Simulation summary

| Crystal | Symmetry | Case | Method | Remark | Result | experiment |
|---|---|---|---|---|---|---|
| pyrochlore Lu₂Ti₂O₇ | - | P = 8 GPa | DFT (PBEsol) | doubtful | directionally averaged hole effective mass (harmonic mean) 1.145 mₑ | - |
| ordered Si₀.₂₅Ge₀.₇₅ | P4̄m2 | under biaxial strain of -2% in the (001) plane | DFT (PBEsol) | - | energy relative to the unstrained structure 7.990 meV per atom; mean in-plane stress (negative in compression) -2.994 GPa | - |
| bcc Fe | Im-3m | - | DFT (PBE) | - | total density of states (TDOS) at EF 1.031 states/eV per atom; avg. Fermi velocity vF 3.829 10⁵ m/s; spin polarization P close to the Fermi level 47.07 %; highest spin magnetic moment among all atomic sites 2.290 Bohr magnetons | ordered moment = 2.18 μB (for Fe, spin moment, 3d plus 4s, neutron diffraction) |
| BiAlO₃ | P4mm | - | rev-vdW-DF2 | - | volume 11.9 Å³ per atom | - |
| SrTaP₂Cl | Ima2 | - | LAK | - | electronic density of states near the Fermi level (within about 0.2 eV) 0.161 states/eV per atom | - |
| ordered InP₀.₅As₀.₅ | P4̄m2 | P = 4 GPa | GFN1-xTB (tight binding) | - | volume 25.7 Å³ per atom | - |
| Nb₂Cu | P4/mmm | - | PW91 | - | ΔHf 0.66 eV atom⁻¹ | - |
| ordered Hf₀.₂₅Ti₀.₇₅O₂ | C2/m | - | r2SCANh | - | theoretical VBM–CBM gap 3.13 eV | - |
| AuCuSn8 | C222 | +4.5% shear strain between [100] and [001] | PBEsol+SOC | - | electronic density of states near the Fermi level (within about 0.2 eV) 0.448 states/eV per atom | - |
| Ba2BiTaO6 | P4/mmm | - | DFT (PBEsol) | - | volume 15.6 Å³ per atom | - |
| NaReO₄ | I4₁/a | under biaxial strain of +1.2% in the (001) plane | DFT (PBEsol) | - | ε⊥ (normal to the (001) plane) -1.013 % | - |
| PbSi₃C₄ | P4̄3m | - | GFN1-xTB (tight binding) | - | K0 180 GPa | - |
| ordered Sn₀.₅Ge₀.₅Te | Pmc2₁ | - | rVV10 | - | ΔHf -0.17 eV atom⁻¹ | - |
| CdPSe₃ | - | ultrathin sheet, under an in-plane biaxial strain of +1% | DFT (r2SCAN) | doubtful | theoretical VBM–CBM gap 1.71 eV | - |
| GaBAs₂ | P4̄m2 | - | PET-OMAD-S (machine-learned potential) | - | single-crystal elastic constant C44 68.95 GPa; Poisson's ratio (Hill) 0.244; empirical-model Hv 8.605 GPa; aggregate compressional wave velocity VP 5.600 km s⁻¹; transverse elastic wave velocity in the polycrystal 3.257 km s⁻¹; Debye temperature (elastic) 412.0 K | - |
| Ba₂SbVO₆ | P4/mmm | - | DFT (LDA) | - | net magnetic moment μ 0.12 μ_B/atom | - |
| PdNb₂S₃Se₃ | - | ultrathin sheet, under an in-plane biaxial strain of +1.2% | DFT (r2SCAN) | - | electronic density of states near the Fermi level (within about 0.2 eV) 0.159 states/eV per atom; energy relative to the unstrained structure 3.120 meV per atom; avg. in-plane σ2D (tension > 0) 1.298 N/m | - |
| PbGeAs₂ | R3m | - | PBE+D3(BJ) | - | electronic density of states near the Fermi level (within about 0.2 eV) 0.164 states/eV per atom; avg. Fermi velocity vF 3.469 10⁵ m/s | - |
| Mo₂CrAs | I222 | - | DFT (PBE) | - | lattice constant a 4.967 Å; unit-cell parameter b 9.748 Å; c lattice constant 9.770 Å | - |
| Nb₃CN₂ | R32 | - | DFT (r2SCAN) | doubtful: it includes the strain energy of another functional's geometry | ΔHf -1.02 eV atom⁻¹ | - |
| Fe₃CoNi₂ | C2/m | uniaxial [001] strain of +2% | DFT (PBEsol) | - | net magnetic moment μ 1.76 μ_B/atom | - |
| In₄CN₃ | Pm3̄m | - | DFT (PBEsol) | - | volume 12.8 Å³ per atom | - |
| CuSbBr₄ | P2/m | - | DFT (LDA) | - | lattice constant a 6.197 Å; unit-cell parameter b 3.854 Å; c lattice constant 6.598 Å; volumetric mass density 5.328 g/cm³; average nearest-neighbour interatomic distance 2.612 Å; β (conventional cell) 93.19 ° | - |
| NaPO₃ | R3̄c | under biaxial strain of +1.5% in the (0001) plane | DFT (PBE) | - | volume 14.9 Å³ per atom | unstrained NaPO3 (P21/c): volume = 13.00 Å³/atom (diffraction) |
| CaZn₅O₆ | P4̄m2 | - | DFT (PBE) | - | volumetric mass density 4.860 g/cm³; average nearest-neighbour interatomic distance 2.032 Å; lattice constant a 3.367 Å; c lattice constant 13.95 Å; avg. NN distance at the Ca site (4 neighbors) 2.212 Å | - |
| ZrPtSe₄ | P2/m | uniaxial [100] strain of -1.5% | PBE+D3(BJ) | - | energy relative to the unstrained structure 0.648 meV per atom; uniaxial tensile stress (negative in compression) -0.598 GPa | - |
| α-cristobalite SiO2 | P41212 | - | MACE-MPA-0 (machine-learned potential) | - | structural energy difference relative to the P6422 form -12.19 meV per atom | - |
| Cd3Mg | R-3m | - | DFT (PBE) | doubtful | average nearest-neighbour interatomic distance 3.049 Å; lattice constant a 3.272 Å; c lattice constant 28.91 Å | - |
| ordered Zr₀.₅Hf₀.₅Ge | Pmmn | - | DFT (PBE) | - | volumetric mass density 8.983 g/cm³; average nearest-neighbour interatomic distance 2.756 Å; lattice constant a 3.970 Å; unit-cell parameter b 7.630 Å; c lattice constant 5.066 Å; avg. NN distance at the Hf site (10 neighbors) 2.993 Å | - |
| PbC₁₁ | P6̄m2 | - | rev-vdW-DF2 | - | theoretical VBM–CBM gap 0.00 eV | - |
| WTaC2 | P4/mmm | - | rSCAN | - | electronic density of states near the Fermi level (within about 0.2 eV) 0.389 states/eV per atom; avg. Fermi velocity vF 8.490 10⁵ m/s | - |
| TaCo | P6̄m2 | - | DFT (PBEsol) | - | avg. Fermi velocity vF 2.767 10⁵ m/s; spin polarization P close to the Fermi level -16.67 %; highest spin magnetic moment among all atomic sites 0.668 Bohr magnetons | - |